Experimentally, Zn2SnO4 (spinel, Fd-3m) has a density of 6.393 g/cm³ (X-ray density). Within r²SCAN+rVV10, tetragonal Zn2SnO4 (space group P4122) is found to have a D_calc of 6.48 g cm⁻³, an energy relative to competing phases of 3 meV per atom and a cohesive energy of the solid of 4.39 eV atom⁻¹.

Within the study of doping limits (r²SCAN+rVV10, against HSE06's band edges), orthorhombic Cs3OCl (space group Pnma) is found to have an n-type doping limit below the CBM of 0.07 eV.

Within RPBE, a (110)-oriented surface of full-Heusler Co2CrGa is found to have a RPBE adsorption energy of C of 1.246 eV, a ΔE_CH3* (RPBE) of 0.51 eV and an E_ads(C) − E_ads(CH3) (RPBE) of 0.74 eV.

Within r2SCAN meta-GGA, Th2Zn2Te (space group R-3m) is found to have a mean atomic volume of 26 A^3/atom.

Dilute-limit S incorporation in orthorhombic ScHf2N2 (space group Immm) was studied in r2SCAN meta-GGA, where its ΔH_sol(S on N site) equals -2.16 eV, its enthalpy of solution of S substituting for N at the solubility limit equals 1.51 eV and its change in supercell volume on replacing one nitrogen atom with sulfur equals 11.1 Å3.

MgTi2O2(PO4)2 (space group P21/c) was studied in r2SCAN meta-GGA, where its D_calc equals 3.28 g cm⁻³, its energy relative to competing phases equals -13 meV per atom and its cohesive energy of the solid equals 6.00 eV atom⁻¹.

When NbIrGe (Pnma) is measured, the volume is 15.52 Å³/atom (diffraction). Within r2SCAN meta-GGA, orthorhombic NbIrGe (space group Pnma) is found to have a mean atomic volume of 16 A^3/atom.

Within r2SCAN meta-GGA, tetragonal HfSiSe (space group P4/nmm) is found to have a particle elongation (Gibbs–Wulff construction) of 1, an equilibrium crystal shape (ECS) flatness of 16.073, a Wulff area ratio A_{hkl}/A_total for the dominant form of 89 % and a sphericity of the equilibrium crystal shape of 0.34.